Calculated properties

PET-MAD-S 1.6 (machine-learned potential) predicts that Zr3TiC2Ga2 in P3m1 has a formation energy of -0.8 eV per atom.
optPBE-vdW predicts that XA-type Fe2CoSi has an incompressibility of 215 GPa.
r2SCAN gives CuH2OCl in Pmma a G_H of 5.64 GPa, a Hill Young's modulus E_H of 16.18 GPa, a ν (Hill average) of 0.434, a polycrystalline longitudinal elastic wave velocity v_l of 3.756 km s⁻¹ and a polycrystalline shear wave velocity of 1.283 km s⁻¹.
N12 gives Zr2ZnN in Cmcm a density of states N(E) averaged over approximately E_F ± 0.2 eV of 0.507 states/eV per atom.
SevenNet-0 (machine-learned potential) predicts that MgAl2N in P6_3/mmc (remark: doubtful: it relaxed to a cell whose proportions differ from the given one's by over 8%) has a formation energy of -0.3 eV per atom.
r2SCAN gives Na2NiCuAs2 in P-6m2 a density of states N(E) averaged over approximately E_F ± 0.2 eV of 0.599 states/eV per atom.
PBEsol gives Ir2CoPt in P4mm (↑↓↑↓ spin order) a ⟨d_NN⟩ of 2.610 Å.
In the lab, TiCr2AlC2 (P63/mmc) at ambient pressure shows a density of 5.04 g/cm³ (ceramic). In the lab, TiCr2AlC2 (P63/mmc) at ambient pressure shows a = 2.926, c = 17.867 Å (295 K, powder X-ray diffraction). PBEsol predicts that TiCr2AlC2 in P6_3/mmc (pressure: 5 GPa) has a lattice parameter along the a axis of 2.850 Å, a c lattice constant of 17.57 Å, a ρ_calc of 5.452 g cm⁻³, a ⟨d_NN⟩ of 2.082 Å, a smallest first-neighbour distance of aluminum of 2.629 Å and a maximum first-shell bond length around aluminum of 2.850 Å.
OFR2 gives VNb7 in P4/mmm a density of states N(E) averaged over approximately E_F ± 0.2 eV of 1.577 states/eV per atom.
PBEsol gives TaW3Ir2 in Cmmm (lattice parameters set to TaW3Cu2 values) a theoretical VBM–CBM gap of 0.0 eV.
PBEsol gives K4Au2PBi in Amm2 (uniaxial [100] strain of -2%) (remark: doubtful) an orientationally averaged effective hole mass (harmonic average) of 1.217 mₑ.
AM05 gives Cs2MoBr5I in I4mm (-2.25% biaxial strain parallel to (001)) a density of states N(E) averaged over approximately E_F ± 0.2 eV of 0.636 states/eV per atom, a spin polarization near E_F of 100 % and a highest spin moment of any atom of 1.613 μB.